* Mn3NbHf2 [P63/mmc, #194]: r2SCAN energy of formation -0.12 eV per atom
* Cs2TlInI6 [Fm-3m]: r2SCAN+rVV10 energy of formation -1.10 eV per atom
* Tl2AcSr [Fm-3m, #225]: r2SCAN energy of formation -0.50 eV per atom
* Zintl phase sodium thallide: r2SCAN energy of formation -0.17 eV per atom [experiment: formation enthalpy = -37.65 kJ/mol, or -0.1951 eV/atom (quoted from Kubaschewski)]
* Y2CaO4 [Fd-3m, #227]: r2SCAN energy of formation -3.63 eV per atom
* RuSc16Bi15S48 [R3, #146]: r2SCAN energy of formation -1.24 eV per atom
* gallium(III) arsenide (GaAs): HSE06 energy of formation -0.45 eV per atom [experiment: formation enthalpy = -17 kcal/mol (298 K)]
* ordered Mg0.5Cd0.5Te [P-4m2, #115]: HSE06 energy of formation -0.82 eV per atom
* PtMg8Cu16Ge7Te32 [I-42m, #121]: r2SCAN+rVV10 energy of formation -0.29 eV per atom
* In2Ca5Sb6 [Pbam, #55]: HSE06+D3 energy of formation -0.91 eV per atom
* BiNdBa2O6 [C2/m, #12]: r2SCAN energy of formation -2.59 eV per atom
* MgLaSi [Pnma, #62]: r2SCAN energy of formation -0.57 eV per atom